DFT results

Calculations on 1T-HfTe2 in P-3m1 (gap: HSE06, wavelength: 248, period: 100, width: 30, height: 225) with r2SCAN+D4, with independent particles yield a film's refractive index n at 248 nm of 2.54 and a film's extinction coefficient k at 248 nm of 1.78.
With r2SCAN meta-GGA, we obtain for the tetragonal SrSmFeO₄ (110) surface in I4mm, no. 107 (remark: 4f levels left out) an ionization potential of 4.88 eV.
Experiment gives Ba2Bi3 (Immm) a volume of 38.43 Å³/atom (293 K, diffraction). With r2SCAN+rVV10, we obtain for orthorhombic Ba₂Bi₃ in Immm, no. 71 a volume of 38.6 Å³/atom.
With ensemble Monte Carlo (on r2SCAN's valleys corrected by HSE06), we obtain for trigonal CaZn₂N₂ in P3̄m1, no. 164 a mean velocity of electrons over their first 50 nm at 300 kV/cm of 3.49 10⁷ cm/s and a drift velocity of electrons at 300 kV/cm of 1.57 10⁷ cm/s.
Calculations on monoclinic Ti₆N₅ in C2/m, no. 12 with r2SCAN with the coupling to phonons yield a Sommerfeld coefficient γ in r2SCAN, with any correction for spin-orbit coupling of 18.76 mJ/(mol K²).
With r2SCAN meta-GGA, we obtain for the cubic SrCa₃O₄ (100) surface in Pm3̄m, no. 221 a surface energy of 0.68 J/m2.
Calculations on YAl2Si2 in P-3m1 with time-dependent LDA yield a main peak of electron energy loss by TDDFT of 15.6 eV.
Calculations on hexagonal Sc₂InN in P6₃/mmc, no. 194 with r2SCAN meta-GGA yield a spin polarisation of the current, negative for the minority spin of 0.00 %, a lowest plasma frequency of any direction of 1.88 eV, a highest plasma frequency of any direction of 5.04 eV, a resistivity times mean free path of 13.6 10⁻¹⁶ Ω m², a resistivity times mean free path, along the best axis of 9.9 10⁻¹⁶ Ω m² and a resistivity times mean free path, along the worst axis of 53.7 10⁻¹⁶ Ω m².
Calculations on hexagonal TmRu₂ in P6₃/mmc, no. 194 with anisotropic Eliashberg theory in r2SCAN yield a superconducting temperature by anisotropic Eliashberg theory in r2SCAN of 8.7 K.
With r2SCAN meta-GGA, we obtain for the hexagonal Hf₅Al₃N (112̄0) surface in P6₃/mcm, no. 193 a work function of 4.53 eV.
With G0W0 from r2SCAN, we obtain for tetragonal CaGa₄ in I4/mmm, no. 139 a lifetime of electrons at 2 eV by G0W0 of 16.0 fs, an inelastic mean free path of electrons at 2 eV by G0W0 of 11.8 nm, an inelastic mean free path of electrons at 5 eV by G0W0 of 1.3 nm, a lifetime of holes at 2 eV by G0W0 of 14.8 fs and an inelastic mean free path of holes at 2 eV by G0W0 of 11.7 nm.
Calculations on fresnoite (Ba₂TiSi₂O₈) with r2SCAN+U yield an electronic permittivity of 3.15, a lowest optical vibration at Γ of 45 cm⁻¹ and a highest vibration at Γ, with the longitudinal shift of 1093 cm⁻¹.
Calculations on hexagonal FeInO₃ with r2SCAN+U yield a bulk modulus of 188 GPa.
With HSE06, without spin-orbit coupling, we obtain for TiFeCoAl in F-43m a theoretical band gap in the photodiode of 1.45 eV.
Calculations on trigonal BaMg₂P₂ in P3̄m1, no. 164 with derived from AMSET without the carriers' screening of phonons (r2SCAN's bands fitted to HSE06's, with spin-orbit coupling), and from the phonons' Boltzmann equation (r2SCAN+rVV10) yield a peak figure of merit with electrons at 600 K for the lattice scaled from 300 K of 0.234.
With r2SCAN meta-GGA, we obtain for orthorhombic Sr₂IrO₅ in Pnma, no. 62 a largest atomic moment of 1.03 μB, a magnetisation of 0.00 T and a lead of parallel spins over the best other order of -53 meV per magnetic atom.
Calculations on AcPd2Si2 in C2/c with r2SCAN meta-GGA yield a root-mean-square Fermi velocity of 4.75 10⁵ m/s and a ratio of the middle to the lowest plasma frequency of 1.6.
With Boltzmann equation in the hybrid HSE06, we obtain for trigonal Ag₂InGaO₄ in P3̄m1, no. 164 a share of the lattice thermal conductivity that is tunnelling between modes at 300 K by the Boltzmann equation in HSE06 of 3.00 %, a ratio of the best direction's lattice thermal conductivity to the worst's at 300 K by the Boltzmann equation in HSE06 of 1.63, a lattice thermal conductivity in its worst direction at 300 K by the Boltzmann equation in HSE06 of 10.10 W/(m K), a mean width of the phonons, as a share of their frequency, in HSE06 at 300 K of 2.5 % and a mean lattice thermal conductivity in HSE06 at 300 K of 12.21 W/(m K).
Calculations on tetragonal Sc₄Bi₃Se in P4/mmm, no. 123 (spin-orbit: if heavy) with the bands' velocities (r2SCAN, with PBEsol's spin-orbit correction) yield a plasma energy in r2SCAN, with any correction for spin-orbit coupling of 2.78 eV.
Experimentally, CuWO4 (P-1) has an electronic permittivity of 4.5 (along c, fit to index dispersion from interference fringes). Calculations on triclinic copper tungstate with HSE06, on the structure from r2SCAN+U yield an electronic permittivity of 4.87.
Calculations on tetragonal CdZn₃Te₄ in I4̄2m, no. 121 with r2SCAN meta-GGA yield a volume of 30.1 Å³/atom.
With r2SCAN meta-GGA, we obtain for cubic MgHg₁₂ in Im3̄, no. 204 a magnetic moment of 0.00 μB/atom.
With HSE06 hybrid DFT, we obtain for Sc2GeTe4 in C2/m a theoretical least direct gap of 1.48 eV.
Calculations on delafossite copper aluminum oxide in R3̄m, no. 166 (temperature: 300, carriers: electrons, doping: 19) with AMSET in r2SCAN yield a mobility of electrons at 300 K by AMSET of 105 cm²/(V s), a Seebeck coefficient with 10¹⁹ electrons per cm³ at 300 K by AMSET of -260 μV/K and a peak power factor with electrons at 300 K by AMSET of 5.6 μW/(cm K²).
With PBEsol, at 300 K with vibrations, we obtain for orthorhombic CrZn₅ in Cmmm, no. 65 a volume at 300 K with vibrations by PBEsol of 13.87 Å³ per atom.
Calculations on monoclinic Cu₂WO₅ in C2/m, no. 12 with r2SCAN+U (remark: the magnetic order is undecided) yield a largest atomic moment of 0.71 μB, a magnetisation of 0.11 T and a lead of parallel spins over the best other order of -6 meV per magnetic atom.
In experiments on CdO (halite, Fm-3m), the bulk modulus is 148 GPa (static compression). Calculations on wurtzite cadmium oxide in P6₃mc, no. 186 with r2SCAN meta-GGA yield a bulk modulus of 100 GPa.
Calculations on Si(CN2)2 in Pn-3m with r2SCAN meta-GGA yield a density of 1.23 g/cm³, an energy above competing phases of 222 meV/atom and a cohesive energy of 5.79 eV/atom.
Calculations on cubic V₃Fe in Pm3̄n, no. 223 with r2SCAN meta-GGA yield a ratio of the second-greatest to the greatest of the three principal plasma energies of 1, a share of sunlight that a flat surface absorbs of 32 %, a transmittance of daylight through a film 10 nm thick of 13 %, a plasmonic quality −ε1/ε2 at 633 nm of 0.30, a reflectance at 633 nm of 68 % and a contrast of the reflectance between polarisations at 633 nm of 0 points.
With HSE06 with spin-orbit coupling where it matters, over all directions, we obtain for tetragonal CuIn₃Sb₂Te₂ in P4̄m2, no. 115 (carriers: electrons) an electron effective mass of 0.05 m_e.
When ScBO3 (R-3c) is measured, the volume is 9.93 Å³/atom (diffraction). Calculations on calcite-type ScBO3 in R-3c with HSE06 hybrid DFT yield a volume of 10.0 Å³/atom.
Calculations on tetragonal Er₅P₄S in I4/m, no. 87 with r2SCAN meta-GGA yield a plasma energy in r2SCAN of 3.78 eV, a resistivity at 300 K of a square wire 8 nm wide in r2SCAN of 34.9 μΩ cm, a phonon-limited resistivity at 77 K by Ziman's formula in r2SCAN of 1.98 μΩ cm, a Drude lifetime of the electrons at 300 K in r2SCAN of 22.2 fs, a rise of the phonon-limited resistivity with temperature at 300 K of 0.385 % per K and a ratio of the highest to the lowest resistivity by direction in r2SCAN of 1.08.